Calculated properties

1. trigonal Ag$_{2}$PdSn (space group P3m1, No. 156): DFT (PBEsol) density ρ 10.21 g/cm^3, ⟨d$_{NN}$⟩ 2.758 Å, length of lattice vector a 3.070 Å, c-axis lattice parameter 8.788 Å, average distance from the Pd site to its 12 nearest neighbors 2.910 Å
2. orthorhombic InAlAsSb (space group Pmm2, No. 25): DFT (PBEsol) density ρ 4.930 g/cm^3, ⟨d$_{NN}$⟩ 2.584 Å, length of lattice vector a 4.297 Å, lattice parameter b 4.341 Å, c-axis lattice parameter 6.112 Å, average distance from the As site to its 4 nearest neighbors 2.585 Å
3. ThCu2 (space group P6/mmm): r2SCAN meta-GGA density ρ 10.36 g/cm^3, ⟨d$_{NN}$⟩ 2.699 Å, length of lattice vector a 4.359 Å, c-axis lattice parameter 3.499 Å, average distance from the Cu site to its 3 nearest neighbors 2.517 Å; vs experiment: a = 4.387, c = 3.472 Å (diffraction)
4. cubic nickel selenide (space group Fm$\bar{3}$m, No. 225), (001) biaxial strain, ε = +0.5%: DFT (PBEsol) density ρ 7.705 g/cm^3, ⟨d$_{NN}$⟩ 2.445 Å, shortest bond length from Se to its first coordination sphere 2.445 Å, maximum distance from Se to its first-shell neighbors 2.463 Å, lattice strain Δd/d$_{0}$ of the (001) planes -0.248 %; vs experiment: unstrained NiSe (phase not stated): density 7.2 g/cm³ (300 K)
5. cubic MnCoNiPb (space group F$\bar{4}$3m, No. 216): DFT (PBE) density ρ 10.79 g/cm^3, ⟨d$_{NN}$⟩ 2.667 Å, length of lattice vector a 6.160 Å, average distance from the Pb site to its 8 nearest neighbors 2.667 Å
6. orthorhombic HfSnSe$_{4}$ (space group Cmmm, No. 65): DFT (PBEsol) density ρ 6.461 g/cm^3, ⟨d$_{NN}$⟩ 2.635 Å, length of lattice vector a 8.877 Å, lattice parameter b 9.049 Å, c-axis lattice parameter 3.923 Å, shortest interatomic distance involving Sn 2.651 Å
7. tetragonal calcium ruthenium trioxide (space group I4/mcm, No. 140): DFT (PBEsol) density ρ 5.563 g/cm^3, ⟨d$_{NN}$⟩ 2.028 Å, length of lattice vector a 5.466 Å, c-axis lattice parameter 7.558 Å, average distance from the Ca site to its 12 nearest neighbors 2.731 Å
8. tetragonal MgCu$_{2}$SiTe$_{4}$ (space group I$\bar{4}$, No. 82): DFT (PBEsol) density ρ 5.251 g/cm^3, ⟨d$_{NN}$⟩ 2.575 Å, length of lattice vector a 6.011 Å, c-axis lattice parameter 12.07 Å, average distance from the Si site to its 4 nearest neighbors 2.562 Å